Simulation summary

When pyrochlore Y$_{2}$V$_{2}$O$_{7}$ (ε$_{biax}$ = +1.5% in the (111) plane) is calculated with DFT-r2SCAN, the density of states N(E) averaged over approximately E$_{F}$ ± 0.4 eV is 0.298 states/eV per atom, the electron spin polarization in an energy window around E$_{F}$ is 99.92 %, the largest local spin magnetic moment μ$_{spin}$ is 1.083 μ_B, the E$_{strained}$ − E$_{unstrained}$ is -11.59 meV atom⁻¹ and the ⟨σ$_{∥}$⟩ (tension positive) is 5.129 GPa.
When RbNbS3 [Amm2] is calculated with TASK, the CBM effective mass is 0.37 m₀.
When rhombohedral CaS$_{2}$C$_{2}$O$_{6}$Cl$_{6}$ [R$\bar{3}$, No. 148] is calculated with PBEsol+D3(BJ), the computed E$_{g}$^dir is 4.649 eV.
We ran r2SCAN+rVV10 on monoclinic ZrSeTe [P2$_{1}$/m, No. 11] (4 GPa) and found that its density of states N(E) averaged over approximately E$_{F}$ ± 0.2 eV is 0.180 states/eV per atom.
When rhombohedral CoPd$_{5}$ [R32, No. 155] is calculated with DFT-r2SCAN, the density of states N(E) averaged over approximately E$_{F}$ ± 0.2 eV is 1.076 states/eV per atom, the electron spin polarization in an energy window around E$_{F}$ is -62.19 % and the largest local spin magnetic moment μ$_{spin}$ is 2.377 μ_B.
We ran DFT-HSE06 on rhombohedral In$_{4}$Ga$_{3}$P$_{3}$As$_{4}$ [R3m, No. 160] (1.5 GPa) and found that its computed E$_{g}$^dir is 0.873 eV.
When tetragonal LiCuGa$_{2}$Te$_{4}$ [I$\bar{4}$2m, No. 121] is calculated with PET-OMat-S (machine-learned potential), the wavenumber of the lowest-lying optical phonon at the Brillouin zone centre (negative if imaginary) is 52.34 cm^-1.
When SnGe4SSe4 [R3m] is calculated with r2SCAN+rVV10, the enthalpy of formation is -0.24 eV atom⁻¹.
We ran DFT (LDA) on orthorhombic CSe$_{2}$ [Cmce, No. 64] (remark: doubtful: it relaxed to a cell whose proportions differ from the given one's by over 8%) and found that its cell volume per atom is 24.5 A^3/atom.
Measurements on CaAg2Ge2 (I4/mmm) find a volume of 20.49 Å³/atom (diffraction). When tetragonal CaAg$_{2}$Ge$_{2}$ [I4/mmm, No. 139] is calculated with DFT-PBEsol, the cell volume per atom is 19.9 A^3/atom.
We ran RPA@r2SCAN on hexagonal Ti$_{5}$Ge [P$\bar{6}$2m, No. 189] and found that its enthalpy of formation is -0.22 eV atom⁻¹.
When rhombohedral CuInSn$_{2}$O$_{6}$ [R3, No. 146] (uniaxially strained by +2% along [11$\bar{2}$0], zero transverse strain) is calculated with DFT-PBEsol, the E$_{strained}$ − E$_{unstrained}$ is 3.762 meV atom⁻¹ and the uniaxial normal stress (compression negative) is 5.144 GPa.